With SevenNet-l3i5 (machine-learned potential), we obtain for orthorhombic Sn2CuIn (space group Pmma) a VRH shear modulus G of 7.32 GPa and a Hill-averaged Young's modulus of 20.48 GPa. Calculations on tetragonal MgLiP (space group P4/nmm) with GGA-PBEsol yield a VRH shear modulus G of 47.64 GPa, a Hill-averaged Young's modulus of 113.1 GPa, a C11 of 142.8 GPa, a C12 of 14.69 GPa, a C13 of 28.29 GPa and a C33 of 114.8 GPa. With EAM (force field), we obtain for L12 Fe3Pt a VRH shear modulus G of 36.02 GPa, a Hill-averaged Young's modulus of 100.5 GPa, a C11 of 170.1 GPa, a C12 of 153.4 GPa, a C44 of 84.19 GPa and a Poisson's ratio (Hill) of 0.395. When unstrained AgGaS2 (I-42d) is measured, the shear modulus is 19 GPa and the Young's modulus is 52 GPa. When unstrained AgGaS2 (chalcopyrite, I-42d) is measured, the C11 is 86.5 GPa. When unstrained AgGaS2 (tetragonal, I-42d) is measured, the C12 is 58.4 GPa (single crystal, 298 K), the C13 is 59.2 GPa (single crystal, 298 K) and the C33 is 75.8 GPa (single crystal, 298 K). With MACE-MPA-0 (machine-learned potential), we obtain for tetragonal AgGaS2 (silver thiogallate) (space group I-42d) (constrained to the AgGaSe2 lattice) a VRH shear modulus G of 18.55 GPa, a Hill-averaged Young's modulus of 45.26 GPa, a C11 of 47.93 GPa, a C12 of 18.93 GPa, a C13 of 16.70 GPa and a C33 of 42.70 GPa. With GGA-PBEsol, we obtain for Pb2HfTiO6 (space group R3m) (remark: doubtful) a VRH shear modulus G of 50.49 GPa and a Hill-averaged Young's modulus of 135.6 GPa. With GGA-PBEsol, we obtain for zinc-blende SnC (space group F-43m) a VRH shear modulus G of 88.44 GPa, a Hill-averaged Young's modulus of 218.1 GPa, a C11 of 211.7 GPa, a C12 of 98.53 GPa and a C44 of 119.3 GPa. With r2SCAN+rVV10, we obtain for orthorhombic ordered SnS0.5Se0.5 (space group Pmc2_1) a VRH shear modulus G of 20.69 GPa, a Hill-averaged Young's modulus of 50.99 GPa and a Poisson's ratio (Hill) of 0.232. With PET-OMat-S (machine-learned potential), we obtain for spinel cadmium chromium selenide (space group Fd-3m) a VRH shear modulus G of 23.81 GPa, a Hill-averaged Young's modulus of 63.75 GPa, a C11 of 88.45 GPa, a C12 of 54.65 GPa, a C44 of 29.96 GPa and a Poisson's ratio (Hill) of 0.339. Calculations on LaY2N3 (space group P-3m1) with MACE-MPA-0 (machine-learned potential) yield a VRH shear modulus G of 93.31 GPa, a Hill-averaged Young's modulus of 229.5 GPa, a C11 of 264.1 GPa, a C12 of 74.96 GPa, a C13 of 76.84 GPa and a C33 of 289.7 GPa. With MACE-MPA-0 (machine-learned potential), we obtain for tetragonal ordered Hf0.5Zr0.5Ge0.5Si0.5S4 (space group I-4) a VRH shear modulus G of 32.46 GPa, a Hill-averaged Young's modulus of 87.08 GPa, a C11 of 147.2 GPa, a C12 of 59.28 GPa, a C13 of 65.42 GPa and a C33 of 149.9 GPa. Calculations on rhombohedral AlInMgO4 (space group R3m) with MACE-MPA-0 (machine-learned potential) yield a VRH shear modulus G of 66.60 GPa, a Hill-averaged Young's modulus of 174.6 GPa, a C11 of 236.1 GPa, a C12 of 119.4 GPa, a C13 of 104.1 GPa and a C33 of 257.4 GPa. With PET-OMat-S (machine-learned potential), we obtain for cubic cesium calcium chloride a VRH shear modulus G of 13.34 GPa, a Hill-averaged Young's modulus of 33.75 GPa, a C11 of 50.93 GPa, a C12 of 10.45 GPa, a C44 of 10.03 GPa and a Poisson's ratio (Hill) of 0.265. With PET-OMat-S (machine-learned potential), we obtain for trigonal Co2RuMnGe2 (space group P-3m1) a VRH shear modulus G of 73.81 GPa, a Hill-averaged Young's modulus of 195.1 GPa, a C11 of 309.7 GPa, a C12 of 138.2 GPa, a C13 of 125.9 GPa and a C33 of 254.5 GPa. With SevenNet-0 (machine-learned potential), we obtain for orthorhombic Te2MoO9 (space group Cmmm) a VRH shear modulus G of 90.40 GPa and a Hill-averaged Young's modulus of 221.3 GPa. With GFN1-xTB (tight binding), we obtain for monoclinic Si9C (space group Cm) a VRH shear modulus G of 52.88 GPa, a Hill-averaged Young's modulus of 134.7 GPa, a Poisson's ratio (Hill) of 0.273, a Vickers hardness HV from an empirical formula of 7.985 GPa, a longitudinal sound velocity vl (polycrystalline) of 8.638 km s⁻¹ and a vt (polycrystal) of 4.826 km s⁻¹. With revPBE+D3(BJ), we obtain for trigonal ordered Hg0.5Zn0.5S0.75Se0.25 (space group P3m1) a VRH shear modulus G of 17.79 GPa, a Hill-averaged Young's modulus of 48.64 GPa, a C11 of 79.90 GPa, a C12 of 48.61 GPa, a C13 of 45.62 GPa and a C33 of 118.3 GPa.